DFT results

crystal, space group, system, method, average volume per atom [Å^3/atom], measured
Li1 Ni1 Pd1 Sc1, F-43m, -, HSE06, 14.8, -
Pb3 S2 Te1, Immm, -, PBEsol, 28.3, -
Ir1 Mo1 Ni1, P21/m, ε_biax = -0.5% in the (001) plane, HSEsol, 12.9, -
Nb1 Ni3 Si2, C2/m, -, r2SCAN, 12.4, -
Mg4 Mo2 N1, I4/mmm, -, TM, 17.2, -
In4 Ni3 Sn1, P4mm, +2.25% axial strain in the [110] direction, SevenNet-0 (machine-learned potential), 18.7, -
TaV2Cr4Mo, Pmmm, -, MACE-MPA-0 (machine-learned potential), 13.5, -
C14H24Ge2, C2/m, -, HSE06+D3, 10.1, -
Cu1 Sb3 Sn2, Cc, P = 2 GPa, r2SCAN, 30.6, -
Rb2O, Pnma, -, PBEsol, 23.5, Rb2O (Fm-3m): volume = 25.52 Å³/atom (diffraction)
Al1 B2 N2 P1, P3m1, -, PBEsol, 9.4, -
Be1 Cu2 Se3 Si1 Te1, Pm, -, PET-OMat-S (machine-learned potential), 21.8, -
Au4 Cd3 Zr2, P-3m1, -, PBEsol, 18.8, -
Al1 Cs1 S2, C2/c, -, r2SCAN, 31.3, -
hexagonal Cr2N, -, +2% axial strain in the [1-100] direction, r²SCAN-L, 9.7, unstrained Cr2N (P-31m): volume = 9.97 Å³/atom (diffraction)
S8 Sn1 Ti2 Zr1, P2/m, -, r²SCAN+rVV10, 21.3, -